Within GGA-PBE, the (11-20) surface of In2AsSb in P3m1 (6.8 Å film) is found to have an ionization energy of 5.0 eV.
Within GGA-PBE, the (010) Bi$_{2}$Na$_{2}$S$_{3}$Te surface in Cm (8.3 Å thick) is found to have an ionization energy of 4.8 eV.
Within PBE+D3(BJ), the (11-20) surface of CuInO2 in P3m1 (5.2 Å film) is found to have an ionization energy of 4.6 eV.
Within r2SCAN meta-GGA, the (101) BiBrO$_{4}$Sc$_{2}$ surface in P4/mmm (3.6 Å thick) is found to have an ionization energy of 5.9 eV.
Measurements on MoTe2 (P63/mmc) find an ionisation energy of 4.9 eV ((0001) face, photoemission). Within rev-vdW-DF2, a two-dimensional structure of α-molybdenum ditelluride (2 layers thick) is found to have an ionization energy of 5.0 eV.
Experiment gives Sb2Se3 (orthorhombic, Pbnm setting, Pnma) an ionisation energy of 5.13 eV ((100) face, XPS valence band edge and secondary electron cut-off). A two-dimensional structure of antimony selenide in Pnma (1 monolayer) was studied in HSE06+D3(BJ), where its ionization energy equals 5.5 eV.
Within HSE06@PBE, the (010) α′-gallium(III) sulfide surface in Cc (13.1 Å thick) is found to have an ionization energy of 6.9 eV.
Within PBE+D3(BJ), the (001) rock-salt lithium chloride surface in Fm-3m (12.7 Å thick) is found to have an ionization energy of 7.0 eV.
In experiments on InSb (F-43m), the ionisation energy is 4.77 eV (photothreshold). Within GGA-PBEsol, the (11-20) surface of wurtzite InSb in P63mc (4.7 Å film) is found to have an ionization energy of 5.0 eV.
Within GGA-PBE, a two-dimensional structure of Hf$_{2}$S$_{8}$SnTi in Pm (1 monolayer) is found to have an ionization energy of 6.6 eV.
Within r2SCAN meta-GGA, the (11-20) surface of BAlSb2 in R3m (4.0 Å film) is found to have an ionization energy of 5.4 eV.
The (11-20) surface of Al2AsSb in R3m (6.3 Å film) was studied in PBE0@PBE, where its ionization energy equals 5.7 eV.
Within GGA-PBE, the (11-20) C$_{2}$SiZr surface in P6$_{3}$mc (6.6 Å thick) is found to have an ionization energy of 3.5 eV.
A two-dimensional structure of ordered Sn$_{0.5}$Ge$_{0.5}$S in Pmc2$_{1}$ (3 layers thick) was studied in rev-vdW-DF2 (remark: doubtful), where its ionization energy equals 4.1 eV.
Within GGA-PBEsol, a (110) slab of hafnon (hafnium silicate) (9.3 Å thick) is found to have an ionization energy of 7.9 eV.
Within r²SCAN+D3(BJ), a (0001) film of Al2O3 (about 9 Å thick) is found to have an ionization energy of 7.0 eV.
Within GGA-PBE, a (110) slab of diamond (carbon) (7.5 Å thick hydrogen-passivated film) is found to have an ionization energy of 3.2 eV.
Within PBE+D3, the (11-20) ordered CdS$_{0.2}$Te$_{0.8}$ surface in R3m (6.9 Å thick) is found to have an ionization energy of 5.4 eV.
The (110) surface of half-Heusler ScNiSb in F-43m (10.7 Å film) was studied in r2SCAN meta-GGA, where its ionization energy equals 3.9 eV.
Within GGA-PBEsol, the (110) boron nitride surface in F-43m (5.1 Å thick) is found to have an ionization energy of 6.5 eV.
The (010) surface of PbSn2O3 in P21/m (3.9 Å film) was studied in GGA-PBEsol, where its ionization energy equals 5.0 eV.
A sheet of Ga2TeSe in P3m1 (3 layers) was studied in PBE+D3(BJ) (remark: doubtful), where its ionization energy equals 4.5 eV.
A two-dimensional structure of germanium phosphide in C2/m (1 monolayer) was studied in PBE+D3(BJ), where its ionization energy equals 5.6 eV.
In experiments on BaS (cubic, Fm-3m), the ionisation energy is 4.9 eV (298 K, photoelectric threshold). Within GGA-PBEsol, the (11-20) barium sulfide surface in P6$_{3}$/mmc (6.6 Å thick) is found to have an ionization energy of 3.9 eV.
Within r2SCAN meta-GGA, the (11-20) Al$_{3}$AsNP surface in P3m1 (3.7 Å thick) is found to have an ionization energy of 5.8 eV.
Within RPBE+D3, the (10-10) Al$_{3}$AsIn$_{3}$P$_{3}$Sb$_{2}$ surface in P31m (6.3 Å thick) is found to have an ionization energy of 5.0 eV.
the (11-20) hexagonal-diamond germanium surface in P6$_{3}$/mmc (8.0 Å thick hydrogen-passivated film) was studied in SCAN, where its ionization energy equals 4.8 eV.
Within GGA-PBEsol, the (010) surface of CdV2O6 in C2/m (7.2 Å film) is found to have an ionization energy of 7.5 eV.
Within r2SCAN meta-GGA, the (11-20) AlGa$_{2}$Sb$_{3}$ surface in P3m1 (8.6 Å thick) is found to have an ionization energy of 4.8 eV.
Within optB88-vdW, a (11-20) thin film of AlBN$_{2}$ (≈7-Å-thick layer, film plane {110} in the underlying cubic frame, outermost Al exchanged for Sc) is found to have an ionization energy of 3.4 eV.
A sheet of rhombohedral Bi2Se3 in R-3m (2 layers) was studied in PBEsol+D3, where its ionization energy equals 5.6 eV.
Experiment gives CdS (phase not stated) an ionisation energy of 6.7 eV (single crystal, (110) face, 1x1 surface). Within r2SCAN meta-GGA, the (110) cubic cadmium sulfide surface in F-43m (14.4 Å thick) is found to have an ionization energy of 6.2 eV.